Task: estimate the M06-SX result for CsVS$_3$ (C222$_1$).
Answer: theoretical smallest direct gap 0.519 eV

Q: What does DD-PBE0 give for SnGeSi$_2$O$_8$ (Immm)?
A: The theoretical smallest direct gap is 5.574 eV.

Task: estimate the HSEsol result for CsKPdH2 (R3m).
Answer: theoretical smallest direct gap 2.730 eV

Task: estimate the HSE06 result for AgAlO2 (P63/mmc).
Answer: theoretical smallest direct gap 4.207 eV

Task: estimate the PBEsol result for Cs2LiInF6 (P-3m1).
Answer: theoretical smallest direct gap 5.626 eV

Q: What does r2SCAN give for Rb$_2$InScS$_4$ (P2/m) (on the lattice of Rb2YScS4)?
A: The theoretical smallest direct gap is 2.006 eV.

Task: estimate the r2SCAN+D3(BJ)-ATM result for CdZn$_7$S$_5$Se$_3$ (P3m1).
Answer: theoretical smallest direct gap 1.817 eV

Q: What does revPBE0 give for CsLiTeCl6 (P312)?
A: The theoretical smallest direct gap is 4.669 eV.

Q: What does TPSSh give for RbPBr6 (C2/m)?
A: The theoretical smallest direct gap is 1.516 eV.

Task: estimate the DD-RSH-CAM+SOC result for SnSTe (I212121).
Answer: theoretical smallest direct gap 2.260 eV

Task: estimate the r2SCAN+D3(BJ)-ATM result for MgCd$_2$Zn$_3$O$_6$ (P3m1).
Answer: theoretical smallest direct gap 0.372 eV

Q: What does r2SCAN0+SOC give for Cd4S3Se (P3m1)?
A: The theoretical smallest direct gap is 2.539 eV.

Task: estimate the HSE06 result for calcium tungstate (P2/c) (+1.6% biaxial strain in the (100) plane).
Answer: theoretical smallest direct gap 5.039 eV

Q: What does GLLB-SC give for rhombohedral barium titanate (+3% biaxial strain in the (10-10) plane)?
A: The theoretical smallest direct gap is 4.994 eV.
In the lab, unstrained BaTiO3 (P4mm) shows a smallest direct gap of 3.05 eV (298 K, optical absorption).

Task: estimate the r2SCAN0+SOC result for In2GaAuO6 (P-1).
Answer: theoretical smallest direct gap 4.753 eV

Task: estimate the HSE06 result for InGa2Sb3 (I-4m2) (at 3 GPa).
Answer: theoretical smallest direct gap 0.854 eV

Task: estimate the PBEsol result for AgYS$_2$ (I4$_1$/amd).
Answer: theoretical smallest direct gap 2.303 eV

Task: estimate the r2SCAN+rVV10 result for aluminum niobate (Cmmm).
Answer: theoretical smallest direct gap 1.976 eV

Q: What does r2SCAN+D3(BJ) give for ordered In$_{0.6}$Al$_{0.4}$P (Imm2)?
A: The theoretical smallest direct gap is 1.976 eV.
Measurements on In0.6Al0.4P (alloy, P63mc) find a band gap of 2.23 eV (nanostructure, 300 K, photoluminescence).

Task: estimate the DD-RSH-CAM+SOC result for SnPb$_3$F$_4$Br$_4$ (Cm) (+1.6% uniaxial strain along [010], other dimensions held).
Answer: theoretical smallest direct gap 3.486 eV

Q: What does CAM-B3LYP give for ScGe$_2$NbO$_6$ (Amm2)?
A: The theoretical smallest direct gap is 7.123 eV.

Task: estimate the HSE06 result for LiTlZrF$_6$ (P312) (-3% biaxial strain in the (0001) plane).
Answer: theoretical smallest direct gap 6.717 eV

Q: What does optB88-vdW give for ordered Cd$_{0.5}$Zn$_{0.5}$S (R3m) (+4.5% shear strain between [0001] and [11-20])?
A: The theoretical smallest direct gap is 1.115 eV.

Task: estimate the r2SCAN result for ordered Sn$_{0.125}$Si$_{0.875}$ (Pmm2) (at 0.5 GPa).
Answer: theoretical smallest direct gap 0.566 eV

Q: What does r2SCAN give for Rb$_4$SiCN$_4$ (C2/m)?
A: The theoretical smallest direct gap is 1.480 eV.

Q: What does HSEsol give for ordered Sc$_{0.75}$In$_{0.25}$N (P4/mmm) (+0.5% uniaxial strain along [001])?
A: The theoretical smallest direct gap is 1.302 eV.

Task: estimate the HSE06 result for AuSiAs (R3m) (-1.5% uniaxial strain along [11-20]).
Answer: theoretical smallest direct gap 1.915 eV

Q: What does r2SCAN give for Rb$_2$Li$_2$PtO$_4$ (C2/m)?
A: The theoretical smallest direct gap is 1.649 eV.

Q: What does RS-DDH give for lithium peroxide (P4$_2$/mnm) (-2% biaxial strain in the (001) plane)?
A: The theoretical smallest direct gap is 7.998 eV.
Experimentally, unstrained LiO (P63/mmc) has an optical gap of 3.0 eV (powder, 295 K, UV/Vis diffuse reflectance).

Task: estimate the r2SCAN result for LiYRhP (F-43m).
Answer: theoretical smallest direct gap 1.038 eV

Q: What does HSE06 give for Na$_2$HgSiS$_4$ (I$\bar{4}$2m) (-1.5% uniaxial strain along [110])?
A: The theoretical smallest direct gap is 2.834 eV, the energy relative to the unstrained cell is 1.119 meV/atom and the uniaxial stress, positive in tension is -0.989 GPa.

Task: estimate the DD-r2SCANH result for gallium niobate (P2$_1$2$_1$2) (on the lattice of AlNbO4).
Answer: theoretical smallest direct gap 4.369 eV